Calculated properties

Calculations on ordered Sn₀.₂₅Ge₀.₂₅Si₀.₅O₂ in C2, #5 with PBE+D3(BJ) yield a directional harmonic mean hole mass ⟨1/m_h*⟩⁻¹ of 2.769 mₑ. With PBEsol, we obtain for ScInN2 in C2/m (+1% biaxial strain in the (001) plane, other dimensions held) a directional harmonic mean hole mass ⟨1/m_h*⟩⁻¹ of 0.579 mₑ, a ΔE vs. the undeformed cell of 3.148 meV atom⁻¹ and a mean in-plane normal stress in the tension-positive convention of 4.445 GPa. With PBEsol+D3(BJ), we obtain for germanium dioxide in C2/c, #15 (-0.5% (001) biaxial strain) (remark: doubtful) a directional harmonic mean hole mass ⟨1/m_h*⟩⁻¹ of 5.284 mₑ. With PBE, we obtain for strontium aluminum niobate in P4/mmm, #123 (keeping the Sr₂ScNbO₆ lattice) (remark: doubtful) a directional harmonic mean hole mass ⟨1/m_h*⟩⁻¹ of 1.312 mₑ. With PBE, we obtain for W3MoSe7Te in Cm (+2.25% shear strain between [001] and [010]) a directional harmonic mean hole mass ⟨1/m_h*⟩⁻¹ of 0.955 mₑ. Calculations on Si₇Ge₄Sn₃ in Cm, #8 with optB88-vdW yield a directional harmonic mean hole mass ⟨1/m_h*⟩⁻¹ of 0.086 mₑ, an isotropic shear modulus μ (Hill approximation) of 46.27 GPa, a VRH Young's modulus of 110.9 GPa, a Hill-averaged Poisson ratio of 0.198 and a H_V (empirical estimate) of 6.986 GPa. With PBEsol, we obtain for ordered Cd₀.₅Mg₀.₅Te in P-4m2, #115 a directional harmonic mean hole mass ⟨1/m_h*⟩⁻¹ of 0.272 mₑ. With PBE+rVV10L, we obtain for yttrium niobate in Pmn2₁, #31 (remark: doubtful) a directional harmonic mean hole mass ⟨1/m_h*⟩⁻¹ of 3.247 mₑ. With r2SCAN+D3(BJ), we obtain for MgCdPI in P3m1, #156 (remark: doubtful) a directional harmonic mean hole mass ⟨1/m_h*⟩⁻¹ of 0.186 mₑ. With PBEsol+U, we obtain for Mg₄PbSiO₈ in F-43m, #216 (remark: doubtful) a directional harmonic mean hole mass ⟨1/m_h*⟩⁻¹ of 3.438 mₑ. Calculations on ordered Mg₀.₇₅Zn₀.₂₅O in Cmmm, #65 (uniaxially strained by -2.4% along [010]) with LAK (remark: doubtful) yield a directional harmonic mean hole mass ⟨1/m_h*⟩⁻¹ of 1.380 mₑ. Calculations on InB₂N₂P in Cm, #8 with PW91 (remark: doubtful) yield a directional harmonic mean hole mass ⟨1/m_h*⟩⁻¹ of 0.558 mₑ. With r2SCAN, we obtain for ordered Sr₀.₅Ca₀.₅CO₃ in Pmc2₁, #26 (remark: doubtful) a directional harmonic mean hole mass ⟨1/m_h*⟩⁻¹ of 3.970 mₑ. Calculations on GaAl₆PAs₆ in Imm2, #44 ([010], [100] shear strain component = +1.5%) with PBE yield a directional harmonic mean hole mass ⟨1/m_h*⟩⁻¹ of 0.249 mₑ, a ΔE vs. the undeformed cell of 0.466 meV atom⁻¹ and a shear stress τ of 0.429 GPa. Calculations on PbHfO3 in I4/m (+2% biaxial strain in the (001) plane) with PBEsol yield a directional harmonic mean hole mass ⟨1/m_h*⟩⁻¹ of 1.139 mₑ, a ΔE vs. the undeformed cell of 1.631 meV atom⁻¹ and a mean in-plane normal stress in the tension-positive convention of 1.068 GPa. Calculations on ordered Mg₀.₅Zn₀.₅O in P3m1, #156 (+1.6% (0001) biaxial strain) with PBE yield a directional harmonic mean hole mass ⟨1/m_h*⟩⁻¹ of 0.925 mₑ, a ΔE vs. the undeformed cell of 3.716 meV atom⁻¹ and a mean in-plane normal stress in the tension-positive convention of 2.994 GPa. With GLLB-SC, we obtain for InGa₅N₆ in Cm, #8 a directional harmonic mean hole mass ⟨1/m_h*⟩⁻¹ of 0.497 mₑ. Calculations on ordered In₀.₅Ga₀.₅Se in R3m, #160 with vdW-DF-cx yield a directional harmonic mean hole mass ⟨1/m_h*⟩⁻¹ of 0.111 mₑ, an isotropic shear modulus μ (Hill approximation) of 17.32 GPa, a VRH Young's modulus of 43.63 GPa, an elastic stiffness c11 of 75.49 GPa and an elastic stiffness c12 of 22.87 GPa. Calculations on LiBa₂LaTi₄O₁₂ in I4/mmm, #139 with LDA (remark: doubtful) yield a directional harmonic mean hole mass ⟨1/m_h*⟩⁻¹ of 2.436 mₑ. With LDA, we obtain for orthorhombic tin selenide in Pnma, #62 a directional harmonic mean hole mass ⟨1/m_h*⟩⁻¹ of 0.226 mₑ. Measurements on it find a hole mass of 0.15 m_e (orthorhombic, density-of-states). With revPBE, we obtain for Na2ZnSiO4 in Pc (-2.4% biaxial strain in the (001) plane) (remark: doubtful) a directional harmonic mean hole mass ⟨1/m_h*⟩⁻¹ of 2.721 mₑ. With r2SCAN, we obtain for hexagonal zinc sulfide (uniaxially strained by -3.6% along [11-20]) a directional harmonic mean hole mass ⟨1/m_h*⟩⁻¹ of 0.480 mₑ. Measurements on unstrained ZnS (P63mc) find a hole mass of 0.49 m_e (in the basal plane, top). Calculations on BaSnZrTiO₆ in F-43m, #216 with PBEsol yield a directional harmonic mean hole mass ⟨1/m_h*⟩⁻¹ of 0.813 mₑ. With PBEsol, we obtain for Cd₂ZnS₃ in I-4m2, #119 (uniaxially strained by +1% along [100]) a directional harmonic mean hole mass ⟨1/m_h*⟩⁻¹ of 0.312 mₑ, a ΔE vs. the undeformed cell of 0.366 meV atom⁻¹ and a uniaxial stress σ (positive in tension) of 0.600 GPa. Calculations on WMoS3Se in P3m1 (+2% biaxial strain in the (0001) plane, other dimensions held) with GFN1-xTB (tight binding) yield a directional harmonic mean hole mass ⟨1/m_h*⟩⁻¹ of 0.622 mₑ, a ΔE vs. the undeformed cell of 8.867 meV atom⁻¹ and a mean in-plane normal stress in the tension-positive convention of 3.853 GPa. Calculations on TiGeSi₂O₈ in P3m1, #156 (at a pressure of 15 GPa) with LDA yield a directional harmonic mean hole mass ⟨1/m_h*⟩⁻¹ of 1.691 mₑ. Calculations on KMgBi in P4/nmm with revTPSS (remark: doubtful) yield a directional harmonic mean hole mass ⟨1/m_h*⟩⁻¹ of 0.168 mₑ. Calculations on aluminum nitride (-0.8% (10-10) biaxial strain) with r2SCAN+D3(BJ) yield a directional harmonic mean hole mass ⟨1/m_h*⟩⁻¹ of 0.688 mₑ, a ΔE vs. the undeformed cell of 1.780 meV atom⁻¹ and a mean in-plane normal stress in the tension-positive convention of -3.493 GPa. Calculations on a nanosheet of HAlO₂ (uniaxial strain ε_yy = +1.2%, y in-plane and ⊥ shortest lattice vector) with PBEsol yield a directional harmonic mean hole mass ⟨1/m_h*⟩⁻¹ of 0.746 mₑ, a ΔE vs. the undeformed cell of 0.847 meV atom⁻¹ and a uniaxial membrane stress (negative in compression) of 1.852 N/m. With PBE, we obtain for Hf₃SnO₈ in P-4m2, #115 (at a pressure of 2 GPa) (remark: doubtful) a directional harmonic mean hole mass ⟨1/m_h*⟩⁻¹ of 1.384 mₑ. With PBEsol, we obtain for Ga₄Al₃As₇ in R3m, #160 a directional harmonic mean hole mass ⟨1/m_h*⟩⁻¹ of 0.138 mₑ. With PBE, we obtain for Li₄AgCuP₂ in R3m, #160 a directional harmonic mean hole mass ⟨1/m_h*⟩⁻¹ of 0.202 mₑ.